DFT results

Compound	Space group	System	Functional	Remark	Result	measured
RuCoNiSi6	Imm2	-	GGA-PBEsol	-	density of states within about 0.2 eV of the Fermi level 0.345 states/eV per atom	-
In₂AlGaAsSb₃	#38	[001], [010] shear strain component = +3.6%	GGA-PBEsol	-	calculated band gap 0.00 eV	-
BaS2	I4/mmm	-	r2SCAN+D3(BJ)	-	lattice constant a 4.307 Å; lattice constant c 9.044 Å; density 3.989 g/cm³; mean distance to the nearest neighbour 2.474 Å; shortest distance from Ba to another atom 3.221 Å	BaS2 (YbS2 type, C2/c): density = 3.84 g/cm³ (single crystal, X-ray density, X-ray diffraction)
rutile TiO₂	#136	-	GFN1-xTB (tight binding)	-	volume 9.3 Å³ per atom	volume = 10.38 Å³/atom (diffraction)
Sb₂Se₃	-	sheet, biaxial strain ε∥ = +1%	PBEsol+D3	-	ionization potential 5.14 eV	-
GaAlPSb	Pmm2	-	rev-vdW-DF2	-	shear modulus (Hill average) 36.43 GPa; Young's modulus (Hill average) 91.38 GPa; Poisson's ratio (Hill average) 0.254; Vickers hardness (empirical estimate) 5.500 GPa; longitudinal speed of sound in a polycrystal 5.149 km/s	-
Mo₃VS₇Se	#8	-	PBE+D3(BJ)	-	calculated band gap 0.00 eV	-
FePb₂TaO₆	#51	-	GGA-PBEsol	not the ground state	net moment 0.43 μB per atom	-